DFT results

Task: estimate the SevenNet-l3i5 (machine-learned potential) result for RhCu2In (P4/mmm, no. 123) ([001] axis strained by +2.4%, remaining dimensions unchanged) (remark: without LO-TO splitting).
Answer: highest phonon wavenumber at q = 0 (without LO–TO splitting) 189 cm^-1

Task: estimate the r2SCAN meta-GGA result for ZnSnSSe (Cm, no. 8) (remark: without LO-TO splitting).
Answer: highest phonon wavenumber at q = 0 (without LO–TO splitting) 350 cm^-1

Task: estimate the r2SCAN meta-GGA result for monoclinic gallium(III) selenide (remark: without LO-TO splitting).
Answer: highest phonon wavenumber at q = 0 (without LO–TO splitting) 284 cm^-1

Task: estimate the HSE06 hybrid DFT result for Nb2AlC (R-3m, no. 166) (ε_biax = +3% in the (0001) plane, all other strains zero) (remark: without LO-TO splitting).
Answer: highest phonon wavenumber at q = 0 (without LO–TO splitting) 631 cm^-1

Q: What does PET-MAD-S 1.6+D3(BJ) (machine-learned potential) give for SnTeS4 (P2/m, no. 10) (remark: without LO-TO splitting)?
A: The highest phonon wavenumber at q = 0 (without LO–TO splitting) is 331 cm^-1.

Task: estimate the r2SCAN+D4 result for ordered Cd0.2Mg0.8S0.8Se0.2 (I-4m2, no. 119) (-4.5% (110) biaxial strain) (remark: without LO-TO splitting).
Answer: highest phonon wavenumber at q = 0 (without LO–TO splitting) 404 cm^-1

Task: estimate the r2SCAN+D3(BJ)-ATM result for wurtzite cadmium sulfide (P63mc, no. 186) (ε_[0001] = -2%, uniaxial) (remark: without LO-TO splitting).
Answer: highest phonon wavenumber at q = 0 (without LO–TO splitting) 302 cm^-1
As measured, CdS (F-43m) has a highest zone-centre phonon of 246 cm⁻¹ (film, 4.1 nm, 100 K, in situ resonant Raman).

Q: What does SevenNet-0 (machine-learned potential) give for SrCu2Se2 (P-3m1) (remark: without LO-TO splitting)?
A: The highest phonon wavenumber at q = 0 (without LO–TO splitting) is 182 cm^-1.

Task: estimate the r2SCAN meta-GGA result for Cs2NaIrCl6 (Fm-3m, no. 225) (ε_[110] = +0.8%, uniaxial) (remark: without LO-TO splitting).
Answer: highest phonon wavenumber at q = 0 (without LO–TO splitting) 326 cm^-1

Q: What does GGA-PBEsol give for yttrium oxybromide (P4/nmm, no. 129) (keeping the LaOBr lattice) (remark: without LO-TO splitting)?
A: The highest phonon wavenumber at q = 0 (without LO–TO splitting) is 441 cm^-1.

Q: What does r2SCAN+D3(BJ) give for sulfur (Cmme, no. 67) (at 2 gigapascals) (remark: without LO-TO splitting)?
A: The highest phonon wavenumber at q = 0 (without LO–TO splitting) is 756 cm^-1.
Experiment gives S (orthorhombic (rhombic), Fddd) at ambient pressure a highest zone-centre phonon of 477 cm⁻¹ (100 K, Raman-active Ag internal mode, Raman scattering).

Task: estimate the PET-OMat-S (machine-learned potential) result for Zr2FeIn (P4/mmm, no. 123) (remark: without LO-TO splitting).
Answer: highest phonon wavenumber at q = 0 (without LO–TO splitting) 205 cm^-1

Task: estimate the r2SCAN meta-GGA result for GaGe2P (I-42d) (remark: without LO-TO splitting).
Answer: highest phonon wavenumber at q = 0 (without LO–TO splitting) 365 cm^-1

Task: estimate the r2SCAN meta-GGA result for NbAsP (C2/m, no. 12) (applied [001]–[010] shear of +1.2%) (remark: without LO-TO splitting).
Answer: highest phonon wavenumber at q = 0 (without LO–TO splitting) 375 cm^-1

Q: What does r2SCAN meta-GGA give for GaAlBP3 (Imm2, no. 44) (remark: without LO-TO splitting)?
A: The highest phonon wavenumber at q = 0 (without LO–TO splitting) is 652 cm^-1.

Q: What does GGA-PBEsol give for LiAuH2 (R-3m, no. 166) (ε_[11-20] = -3%, uniaxial) (remark: without LO-TO splitting)?
A: The highest phonon wavenumber at q = 0 (without LO–TO splitting) is 2000 cm^-1.

Q: What does GGA-PBEsol give for Hf4SbC2As (P-6m2) (remark: without LO-TO splitting)?
A: The highest phonon wavenumber at q = 0 (without LO–TO splitting) is 567 cm^-1.

Task: estimate the GGA-PBEsol result for ordered Ga0.5Al0.5P0.25Sb0.75 (R3m, no. 160) (remark: without LO-TO splitting).
Answer: highest phonon wavenumber at q = 0 (without LO–TO splitting) 416 cm^-1

Task: estimate the HSE06 hybrid DFT result for Ta2VSiC4 (P3m1, no. 156) (remark: without LO-TO splitting).
Answer: highest phonon wavenumber at q = 0 (without LO–TO splitting) 707 cm^-1

Task: estimate the GGA-PBEsol result for CaCrMnP2 (I-4m2, no. 119) (+1.5% (100) biaxial strain) (remark: without LO-TO splitting).
Answer: highest phonon wavenumber at q = 0 (without LO–TO splitting) 413 cm^-1

Task: estimate the DFT-LDA result for ordered InSbSe0.5S0.5Te2 (P2/m, no. 10) (remark: without LO-TO splitting).
Answer: highest phonon wavenumber at q = 0 (without LO–TO splitting) 189 cm^-1

Q: What does GGA-PBEsol give for KBC (P63/mmc, no. 194) (remark: without LO-TO splitting)?
A: The highest phonon wavenumber at q = 0 (without LO–TO splitting) is 925 cm^-1.

Q: What does GGA-PBEsol give for Mg2Cd4S3Se3 (P3m1, no. 156) (remark: without LO-TO splitting)?
A: The highest phonon wavenumber at q = 0 (without LO–TO splitting) is 359 cm^-1.

Task: estimate the HSE06 hybrid DFT result for ordered NaZnGe0.5Sn0.5 (P-6m2, no. 187) (remark: without LO-TO splitting).
Answer: highest phonon wavenumber at q = 0 (without LO–TO splitting) 197 cm^-1

Q: What does r2SCAN meta-GGA give for HfTi3Si2C6 (P3m1) (-0.75% biaxial strain in the (0001) plane) (remark: without LO-TO splitting)?
A: The highest phonon wavenumber at q = 0 (without LO–TO splitting) is 815 cm^-1.

Q: What does SevenNet-0 (machine-learned potential) give for ordered Sn0.375Si0.625 (I-42m, no. 121) (remark: without LO-TO splitting)?
A: The highest phonon wavenumber at q = 0 (without LO–TO splitting) is 407 cm^-1.

Q: What does HSE06 hybrid DFT give for LiSc2TaO6 (R3, no. 146) (+1.5% (0001) biaxial strain) (remark: without LO-TO splitting)?
A: The highest phonon wavenumber at q = 0 (without LO–TO splitting) is 749 cm^-1.

Q: What does HSE06 hybrid DFT give for TaZr2Mn (Immm, no. 71) (remark: without LO-TO splitting)?
A: The highest phonon wavenumber at q = 0 (without LO–TO splitting) is 283 cm^-1.

Task: estimate the rigid-ion Morse (force field) result for ordered Sr0.5Ca0.5TiO3 (Imm2, no. 44) (remark: without LO-TO splitting).
Answer: highest phonon wavenumber at q = 0 (without LO–TO splitting) 880 cm^-1

Q: What does MACE-MPA-0 (machine-learned potential) give for HgIn4As4S (R3m, no. 160) (remark: without LO-TO splitting)?
A: The highest phonon wavenumber at q = 0 (without LO–TO splitting) is 269 cm^-1.

Task: estimate the DFT-LDA result for molybdenum mononitride (P63/mmc, no. 194) (ε_[0001] = +1%, uniaxial) (remark: without LO-TO splitting).
Answer: highest phonon wavenumber at q = 0 (without LO–TO splitting) 620 cm^-1

Task: estimate the r2SCAN meta-GGA result for ordered Ga0.75Al0.25As (P-4m2, no. 115) (remark: without LO-TO splitting).
Answer: highest phonon wavenumber at q = 0 (without LO–TO splitting) 384 cm^-1